DFT results

Within DFT (PBEsol), SnAlNaTe2Se2 in C2 is found to have a ΔHf of -0.5 eV atom⁻¹.

Within GFN1-xTB (tight binding), CGeSi3 in R3m is found to have a volume of 18 Å^3/atom.

Cr2LaSi2C in P4/mmm (uniaxial strain ∥ [001]: +1%) was studied in SevenNet-0 (machine-learned potential), where its lowest optical-branch frequency at the BZ center (negative for an imaginary mode) equals 104.1 cm^-1.

Within DFT (PBEsol), YSF (yttrium fluorosulfide) in Pnma ((001) plane strained biaxially by -3%, remaining dimensions unchanged) is found to have a static k value of 11.

TaAs2 in P6422 was studied in v2-sregTM (remark: doubtful), where its density of states within about 0.2 eV of the Fermi energy equals 0.482 states/eV per atom.

BaAsSi in P-6m2 was studied in r2SCAN meta-GGA, where its ΔHf equals -0.6 eV atom⁻¹.

Within r2SCAN meta-GGA, rammelsbergite (NiAs2) in Pnnm is found to have a ΔHf of -0.3 eV atom⁻¹.

TiGeO4 in I-4m2 was studied in RPA@r²SCAN, where its ΔHf equals -2.5 eV atom⁻¹.

Within HSE06 hybrid DFT, 15R-silicon carbide (10 GPa) is found to have a computed band gap of 2.9 eV. When SiC (15R, R3m) at ambient pressure is measured, the band gap is 3.0 eV (indirect).

InCd2LiTeSe3 in Cm was studied in LAK, where its computed band gap equals 1.8 eV.

Within r2SCAN meta-GGA, the cesium chloride CsCl2 in I4/mmm is found to have a computed band gap of 2.7 eV.

the magnesium yttrium nitride MgY3N in Pm-3m was studied in PET-MAD-S 1.6 (machine-learned potential), where its bulk modulus K equals 74 GPa.

the tantalum niobium titanium carbide Ta2Nb3TiC6 in P3m1 was studied in HSE06 hybrid DFT (remark: doubtful: it includes the strain energy of another functional's geometry), where its ΔHf equals -0.8 eV atom⁻¹.

Within PET-OMAD-S (machine-learned potential), OsRuSe4 in P21/c is found to have a Hill-averaged shear modulus GH of 99.79 GPa, a Young's modulus (Voigt–Reuss–Hill average) of 245.8 GPa, a highest Gamma-point phonon wavenumber of the calculated cell of 266.9 cm^-1, an excess enthalpy over a mechanical mixture of Pa-3 RuSe2 and Pa-3 OsSe2 of -0.948 meV atom⁻¹, a Poisson's ratio (Hill) of 0.232 and a longitudinal sound speed in the polycrystalline material of 5.427 km/s.

MnSr2O2Cl2 in I4/mmm (uniaxial strain ∥ [001]: -0.8%) was studied in r2SCAN meta-GGA, where its cell parameter a equals 4.158 Å, its lattice parameter c equals 15.01 Å, its mass density equals 4.262 g/cm3, its mean nearest-neighbour (NN) spacing equals 2.429 Å, its minimum first-shell distance around Mn equals 2.079 Å and its largest Mn–ligand distance in the first coordination shell equals 2.079 Å. Experiment gives unstrained MnSr2O2Cl2 (I4/mmm) a = 4.092, c = 14.938 Å (150 K, neutron powder diffraction).

Within HSE06 hybrid DFT, Zn4CdS2Te3 in R3m (+0.8% (10-10) biaxial strain) is found to have a volume of 27 Å^3/atom.